Calculations on tetragonal PbBaO₃ (space group No. 140) with optPBE-vdW yield a volume of 16.5 Å³/atom. Measurements on PbBaO3 (C2/m) find a volume of 15.47 Å³/atom (diffraction).

With DFT-HSE06, we obtain for Zn3MoO6 (space group R-3) a volume of 11.0 Å³/atom.

Calculations on In₂AlGaSb₄ (space group No. 8) with DFT-r2SCAN yield a volume of 32.0 Å³/atom.

With DFT-r2SCAN, we obtain for KN3 (space group P4/mmm) a volume of 17.1 Å³/atom. Experimentally, KN3 (I4/mcm) has a volume of 16.62 Å³/atom (diffraction).

With DFT-r2SCAN, we obtain for InPd₂ (space group No. 2) a volume of 16.5 Å³/atom.

With HSEsol, we obtain for Ca4GeSe5 (space group I4) a volume of 25.0 Å³/atom.

Calculations on Sr₄As₂ClBr (space group No. 10) with PET-MAD-S 1.6 (machine-learned potential) yield a volume of 32.2 Å³/atom.

Calculations on Sn5Ge4Si (space group R3m) with DFT (LDA) yield a volume of 27.1 Å³/atom.